DFT results

formula	symmetry	system	experiment	functional	K$_0$ [GPa]
Cs2IBr	P4/mmm	1 + 1 superlattice	-	AM05	10
HfZrCo4	F-43m	1 + 1 superlattice	-	PET-OMat-S (machine-learned potential)	165
ordered ZnSe$_{0.5}$Te$_{0.5}$	P3m1, no. 156	-	-	DFT (PBEsol)	56
K2SnGeSb2	P3m1	1 + 1 superlattice	-	DFT (PBEsol)	25
AlInGaP$_3$	Pm, no. 6	m/n superlattice, m = 1, n = 1	-	MACE-MPA-0 (machine-learned potential)	83
MnFeNi	I4mm, no. 107	-	-	PET-OMat-S (machine-learned potential)	96
HfMgZn$_4$	F-43m, no. 216	m/n superlattice, m = 1, n = 1	-	PET-MAD-S 1.6 (machine-learned potential)	86
MnCo$_2$Ni	P3m1, no. 156	-	-	SevenNet-0 (machine-learned potential)	243
SnPbSi$_2$CGe$_3$	Pm, no. 6	m/n superlattice, m = 2, n = 2	-	MACE-MPA-0 (machine-learned potential)	49
VWFe4Al2	P4/mmm	1 + 1 superlattice	-	PET-OMat-S (machine-learned potential)	221
PtNiSiGe	P21	2 + 2 superlattice	-	PET-OMat-S (machine-learned potential)	144
CdZn3Se2Te2	P3m1	-	-	PET-OMat-S+D3(BJ) (machine-learned potential)	50
ordered Na$_{0.5}$Li$_{0.5}$Ta$_{0.5}$Nb$_{0.5}$O$_3$	R3, no. 146	m/n superlattice, m = 1, n = 1	-	SevenNet-0 (machine-learned potential)	97
RuPtNi$_2$Si$_4$	Pm, no. 6	-	-	MACE-MPA-0 (machine-learned potential)	177
molybdenum diboride	P6$_3$/mmc, no. 194	-	MoB2 (R-3m): bulk modulus = 296 GPa (powder, synchrotron XRD in diamond anvil cell)	PET-MAD-S 1.6 (machine-learned potential)	249
ordered NiGe$_{0.5}$Si$_{0.5}$	P2$_1$, no. 4	-	-	MACE-MPA-0 (machine-learned potential)	156